When the (110) surface of Ni2MnIn (Fm-3m) (4.3 Å film) is calculated with DFT-PBEsol, the D(E) averaged from about 0.2 eV below to about 0.2 eV above E_F is 0.672 states/eV per atom, the spin polarization near E_F is -12.79 % and the maximum local spin moment is 3.948 μB.

When the (110) face of rocksalt tin selenide (12.6 Å thin film) is calculated with DFT-HSE06, the ionization potential is 4.74 eV. Measurements on SnSe (orthorhombic (GeS-type, Pnma)) find an ionisation energy of 4.92 eV ((100) face, XPS secondary cut-off).

When the (11-20) face of wurtzite cadmium sulfide (8.4 Å thin film) is calculated with PBE0@PBE, the electron affinity χ is 3.73 eV. In experiments on CdS (P63mc), the electron affinity is 4.5 eV.

When Nb2ScYO8 (P2, #3) is calculated with DFT-r2SCAN, the formation enthalpy is -3.39 eV per atom.

We ran HSE03 on Sn2AsBr (Pmn21, #31) and found that its calculated minimum direct energy gap is 1.098 eV.

We ran DFT-PBEsol on the (100) face of KC (Immm, #71) (4.7 Å thin film) and found that its surface energy per unit area is 0.28 J/m².

When an atomically thin sheet of Ga3In3Se4S2 is calculated with DFT-PBEsol (remark: doubtful), the electron affinity χ is 4.21 eV.

We ran DFT-PBEsol on neutral H in an interstitial position in hexagonal gadolinium oxide (P-3m1, #164) (30-atom simulation cell, O-rich chemical potentials) and found that its formation energy E_f is 1.88 eV.

When an atomically thin sheet of AlInSe2Te (Cm, #8) (1-layer) is calculated with PBE+D3(BJ) (remark: doubtful), the work function φ is 5.25 eV.

When an atomically thin sheet of antimony selenide (Sb2Se3) (Pnma, #62) (2-layer-thick film) is calculated with PBE+D3(BJ), the ionization potential is 4.96 eV. Experiment gives Sb2Se3 (orthorhombic, Pbnm setting, Pnma) an ionisation energy of 5.13 eV ((100) face, XPS valence band edge and secondary electron cut-off).

When Mn2Ti Laves phase is calculated with DFT-PBE, the D(E) averaged from about 0.4 eV below to about 0.4 eV above E_F is 1.334 states/eV per atom.

We ran DFT-PBEsol on the (11-20) face of In2PSb (R3m, #160) (6.6 Å thin film) and found that its ionization potential is 4.87 eV.

When a neutral Ga-on-As antisite in CuPt-ordered Ga2PAs (28-site supercell) is calculated with PW91, the calculated maximum bandgap in the neighbourhood of the Fermi energy is 0.616 eV and the calculated occupied-unoccupied gap is 0.000 eV. When undoped GaP0.5As0.5 (alloy, F-43m) is measured, the band gap is 2.05 eV.

When an atomically thin sheet of GaScS3 (P3m1, #156) (2-layer-thick film) is calculated with PBE+D3(BJ) (remark: doubtful), the work function φ is 3.62 eV.

When the (001) face of NiCoAs2 (Pnnm, #58) (7.2 Å thin film) is calculated with DFT-PBEsol, the D(E) averaged from about 0.4 eV below to about 0.4 eV above E_F is 0.667 states/eV per atom.

We ran DFT-PBE on a neutral native O interstitial in magnesium oxide (MgO) (F-43m, #216) (32-atom simulation cell, O-rich chemical potentials) and found that its formation energy E_f is 1.43 eV.

We ran DFT-r2SCAN on As at the Ge position in W2Ta2GeSi7 (Cm, #8) (1/4 substitution) and found that its D(E) averaged from about 0.4 eV below to about 0.4 eV above E_F is 0.219 states/eV per atom.

We ran DFT-PBE on molybdenum phosphide (MoP) (P3m1, #156) (biaxially strained by -0.8% in the (0001) plane) and found that its D(E) averaged from about 0.4 eV below to about 0.4 eV above E_F is 0.393 states/eV per atom.

We ran WC on the (111) face of gamma′-Co3Ta (4.1 Å thin film) and found that its work function φ is 4.59 eV.

When the (001) face of platinum digermanide (PtGe2) (Pnnm, #58) (5.8 Å thin film) is calculated with DFT-PBEsol, the mean NN distance is 2.425 Å, the extent of the slab's atomic coordinates along the surface normal is 4.152 Å and the shortest interatomic contact is 2.409 Å.

When a neutral Pb-on-Si antisite in Pb3Ru4Si (R3, #146) (32-site supercell) is calculated with DFT-PBEsol, the average nearest-neighbor outward relaxation at the defect site is 0.346 Å and the largest atomic shift in the host crystal is 0.411 Å.

We ran r2SCAN+D3(BJ)-ATM on Bi at the Te position (next to 3 Zr) in ZrHfSe2Te2 (P3m1, #156) (Bi doping level: 25%) and found that its D(E) averaged from about 0.4 eV below to about 0.4 eV above E_F is 0.230 states/eV per atom.

When the (010) surface of Ti2IrCo2Al (Amm2) (7.5 Å film) is calculated with DFT-PBEsol, the surface energy per unit area is 2.32 J/m².

We ran DFT-r2SCAN on a neutral missing N atom in molybdenum mononitride (MoN) (P63/mmc, #194) (-0.8% biaxial (0001) strain, 32-atom supercell, Mo-rich conditions) and found that its formation energy E_f is 0.52 eV.